Calculated properties

| Crystal | Space group | System | Functional | Remark | Result | expt. |
|---|---|---|---|---|---|---|
| Na | Im-3m | - | MS2 | - | bulk modulus 8 GPa | bulk modulus = 6.8 GPa (experimental value quoted from Kittel's table) |
| orthorhombic cobalt sulfarsenide | No. 29 | - | GW (G0W0 from r²SCAN) | - | calculated least direct gap 1.57 eV; quasiparticle weight at valence top 0.74; quasiparticle weight at conduction bottom 0.70; calculated band gap with spin-orbit coupling 1.33 eV; calculated least direct gap with spin-orbit coupling 1.55 eV | band gap = 0.5 eV (cobaltite) |
| orthorhombic Au2In5Sr | No. 71 | 197Au Mössbauer spectrum | r2SCAN | - | quadrupole splitting (Au) -0.90 mm/s; field gradient Vzz (Au) -7.85 ×10²¹ V/m²; field gradient's asymmetry (Au) 0.71 | - |
| NiAs-type barium oxide | - | F at the O position, in the growth that favours it most | r²SCAN with HSE06 band edges | further charges may be stable | formation energy with Fermi level at valence band top (charge 0) 0.71 eV | - |
| rhombohedral Bi2Ge3Se6 | No. 160 | holes | r²SCAN + SOC | The undoped crystal's own electrons and holes change the coefficient by 10 μV/K or more up to 10²⁰ per cm³ at 300 K, up to 10²¹ at 600 K and up to 10²¹ at 900 K, and the second set's often at heavier doping and lower temperature too. Those values, of which some even have their sign reversed, hang on the overlap, and on giving electrons and holes the same relaxation time. r2SCAN can close a real gap. HSE06 gives these bands no gap | Seebeck coefficient at 900 K (doping 1e+20 per cm³) -9 μV/K | - |
| orthorhombic IrMn5Ti6 | No. 71 | - | r²SCAN + SOC | - | magnetic anisotropy constant 0.055 MJ/m³; magnetic anisotropy energy 0.011 meV per magnetic atom | - |
| a-S64.6Sb15Te20.4 | - | - | HSE06 | a learned potential made the glass; the network and its density may be an artifact of the potential | calculated gap without tail states 1.909 eV | - |
| tetragonal AuLaSb2 | No. 129 | - | vdW-DF3-opt2 | - | elastic constant C11 114 GPa; elastic constant C12 50.5 GPa; elastic constant C13 56.0 GPa; elastic constant C33 87.1 GPa; elastic constant C66 43.8 GPa | - |
| m-zirconium dioxide | - | N at the O position neighboring Sr at the Zr position | HSE06 | - | net spin moment (charge +3) 0 μB; net spin moment (charge +2) 1 μB; net spin moment (charge -1) 0 μB; net spin moment (charge -3) 0 μB | - |
| monoclinic ordered HgGeAs0.5P1.5 | No. 5 | - | r2SCAN | - | vibrational free energy (200 K) 9 meV/atom | - |
| orthorhombic MnPd3Pt2 | No. 65 | - | r²SCAN + SOC | - | orbital moments (spins along b, Mn) 0.024 μB; orbital moments (spins along b, Pt) 0.014 μB; orbital moments (spins along a, Mn) 0.036 μB; orbital moments (spins along a, Pt) -0.002 μB | - |
| tetragonal Cd5OS4 | No. 119 | Co at the Cd position, site 4e at 0 0 0.22 | r²SCAN with HSE06 band edges | further charges may be stable | unpaired electrons (charge +2) 5 | - |